Computed values

At the HSE06 hybrid DFT level, K₂AgP (space group Cmcm) shows a formation energy of -0.38 eV/atom.
According to a test of r2SCAN+U's magnetic order (no splitting calculated), Li₃MnO₄ (lithium manganate(V)) (space group Pmn2₁) has a mean AM spin splitting at the HSE06 level of 0.000 eV.
According to r2SCAN+U, NiPd₂F₆ (space group P-31m) has a mean atomic volume of 12.5 A^3/atom.
At the r2SCAN+U level, V₂O₃F₃ (space group P1) shows a density of 2.72 g/cm3 and an energy relative to competing phases of 17 meV/atom.
According to r2SCAN meta-GGA, Na₂Ag₄Se₂S (space group P-6m2) has a density of 5.54 g/cm3 and a cohesive energy (E_coh) of 2.92 eV/atom.
At the r2SCAN meta-GGA level, Mn₂NiSi₆ (space group Pmmm) shows a modulus of rigidity of 128 GPa and a Young's modulus of elasticity of 311 GPa.
According to r2SCAN meta-GGA, antiperovskite Sc₃TlC has a mean atomic volume of 18.7 A^3/atom.
According to DFT (PBEsol), LiLu5Ti2O12 (space group P21/c) (compare: mixture) has a PBEsol equilibrium volume of 11.23 A^3/atom and a PBEsol formation energy of -3.349 eV/atom.
At the DFT (PBE) level, ScReC2 (space group P63/mmc) shows a mean atomic volume of 10.8 A^3/atom.
According to r2SCAN+rVV10, Cs2MgSnS4 (space group C2) has a formation energy of -1.26 eV/atom.
At the r2SCAN meta-GGA level, La₂GdNi₆ (space group I4₁/amd) shows a net spin moment of 0.79 μB/atom.
According to r2SCAN+U, Rb₃CoFe₃O₈ (space group P1) has a formation energy of -1.61 eV/atom.
According to HSE06 hybrid DFT, Rb2KYBr6 (space group P21/c) has a theoretical band gap Eg of 5.84 eV.
Experiment gives NaFeO2 (Pna21) a volume of 13.60 Å³/atom (diffraction). At the r2SCAN+U+rVV10 level, NaFeO2 (space group I-42d) shows a mean atomic volume of 13.2 A^3/atom.
At the r2SCAN meta-GGA level, U₂Pt₂Sn (space group P4/mbm) shows a formation energy of -0.83 eV/atom.
According to r2SCAN+U, MnAl₂BO₆ (space group P2₁) has a mean atomic volume of 8.7 A^3/atom.
At the r2SCAN meta-GGA level, Li₂CaAg (space group Fm-3m) shows a net spin moment of 0.00 μB/atom.
In the lab, Sr2IrH5 (fluorite-type metal lattice, Fm-3m) shows a density of 5.46 g/cm³. According to DFT (PBE), Sr₂IrH₅ (space group P4/nmm) has a density of 5.49 g/cm3, an energy relative to competing phases of -59 meV/atom and a cohesive energy (E_coh) of 3.33 eV/atom.
According to DFT (PBE), Cs₂NaAlAs₂ (space group Ibam) has a formation energy of -0.57 eV/atom.
According to PET-OMATPES, in a cluster expansion on structures that the potential relaxed and DFT didn't, Mo6ReMn (space group I4/mmm) (pair: Mn Mo) has a cluster-expansion antisite content at 1000 K based on a machine-learning force field of 85.7 % and a chemical ordering energy from a cluster expansion fitted to a machine-learning potential of -16 meV/atom.
At the HSE06 hybrid DFT level, Ca₂MgSi₂O₇ (dicalcium magnesium disilicate) (space group P-1) shows a net spin moment of 0.00 μB/atom.
At the PBEsol+DMFT at 600 K with a fixed double counting, paramagnetic level, Co₃Ni₂Zn (space group C2/m) (double counting: fixed, kelvin: 600) shows a PM-state E_gap (DMFT) of 0.0 eV, a mass enhancement m*/m from DFT+DMFT of 2.3, an electronic specific heat coefficient γ per formula unit from dynamical mean-field theory of 78.9 mJ/(mol K²), a DMFT long-time local moment along one axis in the paramagnetic state, maximum over sites of 0.8 Bohr magnetons and a largest equal-time local moment ⟨m_z²⟩^(1/2) from dynamical mean-field theory (DMFT) of 1.60 Bohr magnetons.
At the r2SCAN+rVV10 level, KNaV₂O₆ (space group C2/c) shows a formation energy of -2.56 eV/atom.
According to r2SCAN+rVV10, Nb₃TeI₄Br₃ (space group P3m1) has a formation energy of -0.86 eV/atom.